Calculated properties

In the lab, LiAg (Pm-3m) shows a volume of 15.90 Å³/atom (diffraction). At the DFT-r2SCAN level, LiAg (P4/mmm, #123) (1/1 superlattice) shows a volume of 15.5 Å³ per atom.
According to r2SCAN+D3(BJ), CaMg2As2 (P-3m1, #164) has a mean electron effective mass of 0.39 electron masses.
According to DFT-PBE, ScYN2 (R3m, #160) (remark: doubtful) has a hole mass (harmonic mean over directions) of 1.615 m_e.
At the DFT-r2SCAN level, AlB2N3 (I-4m2, #119) shows a volume of 7.3 Å³ per atom.
At the revPBE level, AgCuSn (F-43m, #216) (in the unit cell of AgCuAl) shows a density of states within about 0.2 eV of the Fermi level of 0.333 states/eV per atom and a mean Fermi velocity of 12.34 10⁵ m/s.
According to PET-MAD-S 1.6 (machine-learned potential), B32 LiAl has a volume of 15.9 Å³ per atom.
According to DFT (LDA), Ga3P2Sb (I-4m2, #119) has a volume of 22.1 Å³ per atom.
According to SevenNet-l3i5 (machine-learned potential), hexagonal close-packed Mg (under biaxial strain of +1.5% in the (0001) plane) has a lowest optical phonon at the zone centre (negative if imaginary) of 114.8 cm⁻¹.